monoclinic K₂CdSiS₄ (#5), (100) surface plane
functional: band alignment in G0W0 (on r²SCAN's bands)
remark: the crystal distorts in a learned potential
ionisation energy by G0W0: 7.37 eV
electron affinity by G0W0: 2.86 eV
margin for making hydrogen at pH 7 by G0W0: 1.16 eV
margin for making oxygen at pH 7 by G0W0: 2.11 eV
limiting margin for splitting neutral water by G0W0 at the most stable face: 1.16 eV

tetragonal Ag₂MgGeTe₄ (#121)
functional: HSE06 with spin-orbit coupling where it matters, averaged at 300 K, over all directions
mean hole mass in HSE06: 0.47 mₑ

tetragonal Ag₈Mg₁₆Ga₇AlTe₃₂ (#121)
functional: HSEsol
computed band gap with spin-orbit coupling: 1.92 eV
density: 4.83 g/cm³
energy above competing phases: 11 meV/atom

trigonal NiS₂O₆F₂ (#147)
functional: r²SCAN+U+rVV10
computed least direct gap: 4.93 eV

grattarolaite (Fe3O3(PO4)) (R3m)
functional: DFT (r2SCAN)
bulk modulus: 155 GPa

tetragonal BaTaO₂N (#123)
functional: hybrid DFT (HSE06)
computed band gap: 1.55 eV
experimental value: BaTaO2N (Pm-3m): band gap = 1.88 eV (powder, UV-vis diffuse reflectance)

monoclinic Li₄PdCrO₆ (#5), (101̄) surface plane
functional: r²SCAN+rVV10
surface energy: 1.05 J/m2

B2 TiRu
functional: DFT (r2SCAN)
bulk modulus: 231 GPa

tetragonal CuGa₂AsS₂ (#119)
functional: HSE06 with spin-orbit coupling where it matters, at 300 K
density-of-states mass of the holes in HSE06: 0.76 mₑ

monoclinic AgZnB₄C₁₆N₁₆ (#12)
functional: r²SCAN+rVV10
shear modulus: 7 GPa
Young's modulus: 20 GPa

rhombohedral Li₃Bi₅(PO₄)₆ (#146)
functional: hybrid DFT (HSE06)
computed band gap: 5.19 eV

tetragonal BaCu₂Sb₂ (#129), (112) surface plane
functional: DFT (r2SCAN)
surface energy: 0.54 J/m2

HfGa2 (I41/amd)
functional: DFT (r2SCAN)
density: 10.24 g/cm³
cohesive energy: 4.51 eV/atom
states at Fermi level: 0.293 per eV per atom

HfZr2Se6 (P-3m1)
functional: HSE06+D3
formation energy: -1.54 eV/atom

rhombohedral Y₃IrO₆ (#148), Be interstitial
functional: the study of a defect (r²SCAN, against HSE06's band edges)
defect's formation energy in mid-gap, under the growth that favours it: 3.32 eV
interstitial's formation energy in mid-gap, from its element: -1.14 eV

zinc-blende InP (F-43m), (110) surface
functional: band alignment (HSE06, as a correction to r²SCAN+rVV10)
margin for making hydrogen at pH 7 by HSE06: 0.06 eV
margin for making oxygen at pH 7 by HSE06: 0.30 eV
limiting margin for splitting neutral water by HSE06 at the most stable face: 0.06 eV

orthorhombic Fe₃Rh₃Si₂ (#47)
functional: DFT (r2SCAN)
formation energy: -0.42 eV/atom

delafossite AgAlO₂ (#166), (011̄2) surface plane
functional: the study of adsorption in HSE06+D4 (starting from r²SCAN's structures)
remark: at this coverage
adsorption energy of H by HSE06+D4: 0.641 eV

YCu3Te3 (R-3)
functional: hybrid DFT (HSE06)
computed least direct gap: 1.77 eV
experimental value: YCu3Te3 (trigonal, P-3): band gap = 0.72 eV (thermal gap from conductivity)

CsCl-type OsAl
functional: r²SCAN+rVV10
bulk modulus: 261 GPa

Ca2Te3O8 (C2/c)
functional: DFT (r2SCAN)
magnetic moment: 0.00 μB/atom

monoclinic LiSr₂ReN₄ (#11)
functional: DD-r²SCANH with spin-orbit coupling
computed band gap: 3.50 eV

tetragonal Ca₇Ge₃N₂ (#139)
functional: DFT (r2SCAN)
formation energy: -0.75 eV/atom

trigonal Nb₂C (#164), (0001) surface plane
functional: DFT (r2SCAN)
remark: on (0001), next to Nb
energy of H2O's fragments side by side in r2SCAN: -2.90 eV